Computed values

Formula, Symmetry, Case, Functional, Result, expt.
PbSi₄C₅, R3m, biaxially strained by +1.2% in the (0001) plane, DFT (PBE), strain normal to the (0001) plane -0.270 %, -
Ge₃Si₅, P3m1, biaxially strained by -3% in the (0001) plane, mBJ, calculated band gap 0.58 eV, -
simple cubic Ge, Pm-3m, -, DFT (PBEsol), volume 18.9 Å³ per atom, "Ge (Fd-3m): volume = 22.64 Å³/atom (298 K, diffraction)"
Ni₇SnO₁₂, R3̄, -, r2SCAN meta-GGA, largest spin moment on one atom 1.620 μB, -
ZnIn₂P₂Cl₂, R3m, -, DFT-LDA, formation energy -0.36 eV per atom, -
ThZn₂, P6/mmm, shear strain of +1.2% between the [11̄00] and [112̄0] directions, LAK, density of states within about 0.2 eV of the Fermi level 1.019 states/eV per atom, -
TiSe2, -, sheet, DFT (PBEsol), mean distance to the nearest neighbour 2.534 Å; height between the outermost atoms 3.114 Å; lattice constant a 3.463 Å; mean distance from the Ti site to its 6 nearest neighbours 2.534 Å, -
CoPtGeSi, Pm, -, AM05, calculated band gap 0.00 eV, -
TiSiN₂O, Cc, -, DFT (PBE), volume 14.4 Å³ per atom, -
AuAgGa₄, Pmn2₁, -, r2SCAN meta-GGA, calculated band gap 0.00 eV, -
Dy₂Co₂Pt₆As, Amm2, -, DFT (PBE), volume 17.7 Å³ per atom, -
LiBiO3, R-3c, -1% biaxial strain in the (0001) plane, DFT (PBE), calculated band gap 0.65 eV, unstrained LiBiO3 (Pccn): optical gap = 1.63 eV (diffuse reflectance)
BiSbTe₃, C2, -, HSE06 hybrid DFT, calculated smallest direct gap 0.738 eV, -
SnO₂, P6₂22, -, GW (G₀W₀@PBEsol), calculated smallest direct gap 3.778 eV, SnO2 (P42/mnm): band gap = 3.5 eV (n-type electrode)
SnSi₄C₅, P3m1, -, HSE06@PBE, calculated smallest direct gap 3.174 eV, -
Sr3ZrTi2O9, P4/mmm, -, DFT-LDA, calculated band gap 1.63 eV, -